DFT results

According to r²SCANh, ZrSe₃ (space group P2₁/m) has an E_form of -1.28 eV/atom.
At the HSEsol level, LiF (space group Fm-3m) shows a single-crystal elastic constant C33 of 138 GPa, a single-crystal elastic constant C44 of 67.6 GPa and a single-crystal elastic constant C66 of 67.6 GPa. Experimentally, it has a C44 of 62.8 GPa (single crystal, 300 K, adiabatic).
At the HSE06 level, rutile MnF₂ (space group P4₂/mnm) (structure relaxed with r2SCAN+D4) (remark: on the structure from r²SCAN+D4) shows a high-frequency dielectric constant ε∞ of 2.30. In the lab, MnF2 (P42/mnm) shows an electronic permittivity of 2.25 (rutile, single crystal, along c, infrared reflectivity).
At the r²SCAN0 level, W5Si3-type V₅Si₃ shows a net spin moment of 0.00 μ_B/atom.